Simulation summary

Q: What does DFT (PBEsol) give for Cd<sub>6</sub>STe<sub>5</sub> (P3m1)?
A: The elastic tensor component C<sub>13</sub> is 30.24 GPa, the elastic tensor component C<sub>33</sub> is 72.76 GPa, the elastic tensor component C<sub>44</sub> is 11.70 GPa, the median optical transition energy is 3.986 eV, the ν<sub>VRH</sub> is 0.356 and the longitudinal wave speed c<sub>L</sub> in a polycrystal is 3.286 km/s.

Q: What does AM05 give for NiPtCuAl<sub>3</sub> (Pmm2) (at 7.5 gigapascals)?
A: The volume is 15.1 A^3/atom.

Task: estimate the DFT (PBEsol) result for LiZnBN2 (I-4m2).
Answer: B<sub>0</sub> 99 GPa

Task: estimate the EAM (force field) result for Fe<sub>3</sub>Ni<sub>4</sub> (R3).
Answer: elastic tensor component C<sub>44</sub> 51.22 GPa, ν<sub>VRH</sub> 0.324, longitudinal wave speed c<sub>L</sub> in a polycrystal 5.112 km/s, v<sub>t</sub> (polycrystal) 2.609 km/s and elastic-constant Debye temperature T<sub>D</sub> 388.7 K

Task: estimate the OFR2 result for MnRh<sub>2</sub>WO<sub>8</sub> (Cmmm) (-2.4% equibiaxial strain in (100)).
Answer: electronic density of states near the Fermi level (within about 0.4 eV) 0.372 states/eV per atom, spin polarization ratio near the Fermi energy 9.73 % and maximum local spin moment 2.659 Bohr magnetons

Task: estimate the revTPSS result for LaTiO3 (P3m1) (on the lattice of LaScO3).
Answer: electronic density of states near the Fermi level (within about 0.2 eV) 0.470 states/eV per atom, spin polarization ratio near the Fermi energy 99.91 % and maximum local spin moment 0.875 Bohr magnetons
As measured, unstrained LaTiO3 (orthorhombically distorted perovskite, Pnma) has an ordered moment of 0.46 μB (for Ti, neutron scattering).

Q: What does r²SCAN0 give for C<sub>2</sub>As<sub>2</sub>F<sub>12</sub>N<sub>2</sub>Te<sub>4</sub> (P2<sub>1</sub>/c)?
A: The calculated direct gap E<sub>g</sub>,dir is 2.988 eV.

Task: estimate the HSE06 hybrid DFT result for Ag<sub>2</sub>YGaGeO<sub>6</sub> (C2) (at 3 gigapascals).
Answer: volume 13.8 A^3/atom

Task: estimate the DFT-LDA result for HfSn<sub>2</sub>PtS<sub>8</sub> (P3m1).
Answer: enthalpy of formation -0.81 eV per atom

Task: estimate the PET-OMAD-S (machine-learned potential) result for SrPtSbAs (Cm).
Answer: shear modulus (VRH average) 21.44 GPa, VRH-averaged elastic modulus E 58.61 GPa, frequency of the highest optical mode at Γ in the computed cell 213.4 cm^-1, total-energy difference E − E(ordered Amm2) 4.345 meV atom⁻¹, ν<sub>VRH</sub> 0.367 and longitudinal wave speed c<sub>L</sub> in a polycrystal 3.511 km/s

Task: estimate the r2SCAN meta-GGA result for paratellurite (tellurium(IV) oxide).
Answer: median optical transition energy 6.506 eV

Task: estimate the PET-OMAD-S (machine-learned potential) result for MgCdScN (R3m).
Answer: shear modulus (VRH average) 26.00 GPa, VRH-averaged elastic modulus E 69.21 GPa, frequency of the highest optical mode at Γ in the computed cell 534.1 cm^-1, total-energy difference E − E(ordered P2/m) -154.9 meV atom⁻¹, ν<sub>VRH</sub> 0.331 and longitudinal wave speed c<sub>L</sub> in a polycrystal 4.629 km/s

Task: estimate the HSE06 hybrid DFT result for Au<sub>6</sub>NiBi (P4/mmm).
Answer: calculated energy gap 0.00 eV

Q: What does HSE06@PBE give for In<sub>3</sub>Ga<sub>4</sub>AlP<sub>8</sub> (Pm) (strained +6.75% in shear between [100] and [010])?
A: The calculated energy gap is 1.64 eV.

Q: What does r²SCAN+rVV10 give for YRh2Al2 (I4/mmm) (on the lattice of YCo2Al2)?
A: The electronic density of states near the Fermi level (within about 0.2 eV) is 0.491 states/eV per atom.

Task: estimate the DFT (PBEsol) result for Sc<sub>2</sub>AlB<sub>2</sub>N<sub>5</sub> (R3m) (at 1.5 gigapascals).
Answer: volume 10.8 A^3/atom

Task: estimate the r2SCAN meta-GGA result for Fe6BSi2 (P-62m) (+3% biaxial strain in the (0001) plane).
Answer: strain perpendicular to the (0001) plane -3.374 %

Q: What does AM05 give for Hf<sub>4</sub>CO (Imma) (remark: doubtful: it includes the strain energy of another functional's geometry)?
A: The enthalpy of formation is -1.19 eV per atom.

Task: estimate the DFT (PBEsol) result for Y2Co5As2 (P4/mmm).
Answer: electronic density of states near the Fermi level (within about 0.2 eV) 0.762 states/eV per atom, spin polarization ratio near the Fermi energy -29.69 %, shear modulus (VRH average) 66.85 GPa, VRH-averaged elastic modulus E 172.8 GPa, elastic tensor component C<sub>11</sub> 232.2 GPa and elastic tensor component C<sub>12</sub> 75.56 GPa

Task: estimate the r2SCAN meta-GGA result for Nb4GaTe8 (F-43m).
Answer: volume 27.3 A^3/atom

Task: estimate the HSE06+BSE result for R-diniobium pentoxide (C2/m) (+2% equibiaxial strain in (010)).
Answer: exciton binding energy (lowest direct state) 0.980 eV and refractive index at 589 nm including excitonic effects 2.205
Experiment gives unstrained Nb2O5 (B, C2/c) a refractive index of 2.64 (at 632.8 nm).

Task: estimate the DFT (PBEsol) result for lithium thioantimonate(III) (R-3) (remark: doubtful).
Answer: CBM effective mass 0.76 m_0

Q: What does r²SCAN+D3(BJ) give for Bi<sub>4</sub>P<sub>4</sub>Se<sub>8</sub>TeS<sub>3</sub> (Pm) (remark: doubtful: the gap is so narrow that the bands may be crossed or inverted)?
A: The calculated energy gap is 0.06 eV.

Task: estimate the r2SCAN meta-GGA result for γ-molybdenum monocarbide (P-6m2).
Answer: volume 10.4 A^3/atom

Q: What does HSE06+D3(BJ) give for TiTa2VS8 (P2/m) (on the lattice of HfTa2VS8)?
A: The calculated energy gap is 0.00 eV.

Task: estimate the r2SCAN meta-GGA result for Hf<sub>3</sub>InO (Cmcm) (-1.5% equibiaxial strain in (001)).
Answer: volume 17.3 A^3/atom

Q: What does optB88-vdW give for CsHgBr3 (Pm-3m)?
A: The volume is 35.3 A^3/atom.
Experiment gives it a volume of 38.42 Å³/atom (diffraction).

Q: What does rev-vdW-DF2 give for BaTaP<sub>2</sub> (R-3m)?
A: The electronic density of states near the Fermi level (within about 0.2 eV) is 0.592 states/eV per atom and the mean Fermi speed is 4.044 10⁵ m/s.

Task: estimate the rMGGAC result for Y<sub>4</sub>Sb<sub>3</sub>S (Pmm2).
Answer: electronic density of states near the Fermi level (within about 0.2 eV) 0.341 states/eV per atom

Task: estimate the PET-OMat-S (machine-learned potential) result for Nb5WCo4 (P4/mmm) (+0.75% uniaxial strain along [001]) (remark: doubtful: it relaxed to a cell whose proportions differ from the given one's by over 8%).
Answer: strain energy per atom 0.256 meV atom⁻¹ and axial stress under uniaxial loading (tensile positive) 0.750 GPa

Task: estimate the r²SCANh result for wurtzite cadmium(II) telluride (P6<sub>3</sub>mc) (strained +4.5% in shear between [0001] and [11-20]).
Answer: calculated energy gap 1.62 eV
As measured, CdTe (P63mc) has a band gap of 1.47 eV (film, UV-Vis absorption).

Task: estimate the MACE-MPA-0 (machine-learned potential) result for In<sub>7</sub>Te<sub>10</sub> (R32) (+0.75% equibiaxial strain in (0001)).
Answer: strain energy per atom 0.347 meV atom⁻¹ and average in-plane stress (tensile positive) 0.185 GPa